ZrIr3Ga2 [P4/mmm], at 5 GPa | DFT (r2SCAN) | volume per atom 14.7 Å3/atom
KNaMnCl6 [#149] | hybrid DFT (HSE06) | volume per atom 29.2 Å3/atom
CuAgBi2O4 [#1] | DFT (PBEsol) | volume per atom 18.0 Å3/atom
SnGe4Si7 [P3m1] | GFN1-xTB (tight binding) | volume per atom 23.3 Å3/atom
CuSnBi [#166] | rVV10 | volume per atom 25.7 Å3/atom
Ba2FePbF6 [P4/mmm] | DFT (PBEsol) | volume per atom 19.0 Å3/atom
CoCuAl [I4mm], -1.5% uniaxial strain along [100] | DFT (PBEsol) | volume per atom 11.6 Å3/atom
Zr4Cr2IrRh [P4/mmm] | SevenNet-l3i5 (machine-learned potential) | volume per atom 17.9 Å3/atom
wurtzite-derived Mg2PN3 | PBEsol+D3(BJ) | volume per atom 10.8 Å3/atom; vs experiment: volume 10.87 Å³/atom (diffraction)
hexagonal strontium nickelate, +0.8% equibiaxial strain in (11-20) | AM05 | volume per atom 11.9 Å3/atom
Pb4STe3 [#166], -1.5% equibiaxial strain in (0001) | DFT (r2SCAN) | volume per atom 32.2 Å3/atom
Y3Ni2MnAl3 [P-62m], spins parallel | WC | volume per atom 18.1 Å3/atom
LaTlSeTe [#187] | hybrid DFT (HSE06) | volume per atom 35.2 Å3/atom
SnHfO4 [#9] | PET-OMAD-S (machine-learned potential) | volume per atom 28.9 Å3/atom
Fe3Ir [#194] | MACE-MPA-0 (machine-learned potential) | volume per atom 12.4 Å3/atom
YCuSnS3 [#11], +3% equibiaxial strain in (001) | PET-OMAD-S (machine-learned potential) | volume per atom 21.4 Å3/atom